EAM (force field) gives TiCuAu (P6/mmm) (superlattice with a 1 + 1 repeat) a bulk modulus of 117 GPa.
r2SCAN meta-GGA predicts that hafnium diantimonide (P4/nmm) has an energy of formation of -0.4 eV/atom.
vdW-DF-cx gives PuGa2 (P6/mmm) a net moment of 1.8 μB/atom.
Measurements on SrZrN2 (R-3m) find a = 3.373, c = 17.676 Å (powder X-ray diffraction). HSE06 hybrid DFT predicts that SrZrN2 (R-3m) has a density of 5.938 g/cm³, a mean distance to the nearest neighbour of 2.361 Å, a lattice constant a of 3.363 Å, a lattice constant c of 17.72 Å and a mean distance from Zr to its 6 nearest neighbours of 2.271 Å.
GGA-PBEsol gives ordered In2Te0.5S0.5 (Cm) (superlattice with a 1 + 1 repeat) a volume of 27 Å³/atom.
r2SCAN meta-GGA predicts that ordered YSn0.5Ge0.5 (Amm2) (superlattice with a 1 + 1 repeat) has a density of states within about 0.4 eV of the Fermi level of 0.484 states/eV per atom.
GGA-PBEsol gives NbMo5 (C2/m) a transverse speed of sound in a polycrystal of 3.422 km/s and an elastic Debye temperature of 455.1 K.
HSE06 hybrid DFT predicts that CeAgOS (P4/nmm) has a largest spin moment on one atom of 0.951 μB.